DFT results

formula; symmetry; functional; remark; result; experiment
yttrium bismuth oxide YBiO3; Pnma, no. 62; HSE06+D3; -; "calculated least direct gap 3.77 eV; density 8.40 g/cm³; energy above competing phases 90 meV/atom"; YBiO3 (defective fluorite-type cubic, Fm-3m): smallest direct gap 3.6 eV (film, spectroscopic ellipsometry and optical transmission)
rubidium terbium fluoride Rb3TbF6; I4/mmm, no. 139; DFT-HSE06; 4f levels left out; calculated least direct gap 6.85 eV; -
RbCuS4; C2/c; DFT-r2SCAN; -; calculated least direct gap 1.36 eV; -
calcium aluminum antimonide Ca3Al2Sb4; I-42d, no. 122; DFT-HSE06; -; "calculated least direct gap 0.71 eV; density 4.25 g/cm³; energy above competing phases 167 meV/atom"; -
cesium neodymium oxide CsNdO2; P63/mmc, no. 194; DFT-HSE06; 4f levels left out; calculated least direct gap 4.32 eV; -
Cu2CdO4; I41/a; DFT-HSE06; -; calculated least direct gap 1.76 eV; -
magnesium tantalum vanadium oxide Mg2Ta2V2O9; P-3c1, no. 165; DFT-HSE06; -; "calculated least direct gap 2.07 eV; calculated band gap with spin-orbit coupling 1.92 eV"; -
tin iridium oxide SnIrO4; Cmmm, no. 65; DFT-HSE06; -; calculated least direct gap 1.12 eV; -
HfOCl2; Immm, no. 71; DFT-HSE06; -; calculated least direct gap 3.95 eV; -
intermetallic CsSnBi; Cmc21, no. 36; DFT-HSE06; -; "calculated least direct gap 0.95 eV; calculated band gap with spin-orbit coupling 0.82 eV"; -
ferruccite (NaBF4); -; DFT-HSE06; -; calculated least direct gap 10.61 eV; -
CsRbCd2Br6; R32; DFT-HSE06; -; calculated least direct gap 2.25 eV; -